First-principles data

Within r2SCAN+rVV10, the lithium bismuth telluride LiBiTe$_{2}$ (I4$_{1}$/amd) (remark: without LO-TO splitting) is found to have a top zone-centre optical mode of 170 cm-1.
Within r2SCAN0, CsPr2LuI2O12 (R-3) (remark: without LO-TO splitting) is found to have a top zone-centre optical mode of 802 cm-1.
Within r2SCAN+U, FeVO4 (C2/m) (remark: without LO-TO splitting) is found to have a top zone-centre optical mode of 924 cm-1.
Within r2SCAN+rVV10, the calcium tin telluride CaSn$_{3}$Te$_{4}$ (R3m) (remark: without LO-TO splitting) is found to have a top zone-centre optical mode of 172 cm-1.
GeHf$_{2}$O$_{8}$Ti (I-4) was studied in DFT (r2SCAN) (remark: without LO-TO splitting), where its top zone-centre optical mode equals 795 cm-1.
Within DFT (r2SCAN), As$_{6}$F$_{4}$H$_{6}$Si$_{11}$ (P3) (remark: without LO-TO splitting) is found to have a top zone-centre optical mode of 2225 cm-1.
Cd2ZnSe2S (Cmc21) was studied in HSEsol (remark: without LO-TO splitting), where its top zone-centre optical mode equals 309 cm-1.
VO2F (Cmcm) was studied in r2SCAN+U (remark: without LO-TO splitting), where its top zone-centre optical mode equals 1139 cm-1.
orthorhombic LaScO3 (Pnma) was studied in DFT (r2SCAN) (remark: without LO-TO splitting), where its top zone-centre optical mode equals 669 cm-1.
Within DFT (r2SCAN), Al$_{2}$BeN$_{4}$Si (Pc) (remark: without LO-TO splitting) is found to have a top zone-centre optical mode of 910 cm-1.
Within r2SCANh, Ge$_{6}$N$_{11}$Y$_{3}$ (P4bm) (remark: without LO-TO splitting) is found to have a top zone-centre optical mode of 1053 cm-1.
Li2Mg3Ge2Te6 (R-3m) was studied in r2SCAN+rVV10 (remark: without LO-TO splitting), where its top zone-centre optical mode equals 342 cm-1.
the lithium bismuth sulfide LiBiS$_{2}$ (I4$_{1}$/amd) was studied in DFT (r2SCAN) (remark: without LO-TO splitting), where its top zone-centre optical mode equals 223 cm-1.
Within DFT (r2SCAN), ordered W$_{0.5}$Mo$_{0.5}$O$_{3}$ (P2$_{1}$/c) (remark: without LO-TO splitting) is found to have a top zone-centre optical mode of 1050 cm-1.
NO$_{3}$TaTi (P2$_{1}$2$_{1}$2$_{1}$) was studied in r2SCANh (remark: without LO-TO splitting), where its top zone-centre optical mode equals 855 cm-1.
baddeleyite-type titania (P2$_{1}$/c) was studied in r2SCANh (remark: without LO-TO splitting), where its top zone-centre optical mode equals 812 cm-1. Experimentally, TiO2 (rutile, P42/mnm) has a highest zone-centre phonon of 826 cm⁻¹ (Raman).
AsO$_{5}$Ta (P2$_{1}$2$_{1}$2$_{1}$) was studied in DFT (r2SCAN) (remark: without LO-TO splitting), where its top zone-centre optical mode equals 1064 cm-1.
Cr$_{3}$Cu$_{6}$Mo$_{4}$O$_{24}$Rh (R-3) was studied in DFT (r2SCAN) (remark: without LO-TO splitting), where its top zone-centre optical mode equals 764 cm-1.
Within PBE0, Mg2Ti3O8 (P-1) (remark: without LO-TO splitting) is found to have a top zone-centre optical mode of 810 cm-1.
VO(AsO$_{4}$) (vanadyl arsenate) (P4/n) was studied in r2SCAN+U (remark: without LO-TO splitting), where its top zone-centre optical mode equals 1035 cm-1.
baddeleyite-type hafnium dioxide was studied in DFT (r2SCAN) (remark: without LO-TO splitting), where its top zone-centre optical mode equals 770 cm-1. As measured, it has a highest zone-centre phonon of 774 cm⁻¹ (monoclinic, highest Raman-active mode, Raman spectroscopy).
Within DFT (r2SCAN), wolframite-type scandium orthotantalate (remark: without LO-TO splitting) is found to have a top zone-centre optical mode of 831 cm-1.
Within DFT (r2SCAN), Ba$_{12}$Hf$_{6}$O$_{36}$TiZr$_{5}$ (C2/m) (remark: without LO-TO splitting) is found to have a top zone-centre optical mode of 801 cm-1.
Cu4Mo5O17 (P-1) was studied in DFT (r2SCAN) (remark: without LO-TO splitting), where its top zone-centre optical mode equals 909 cm-1.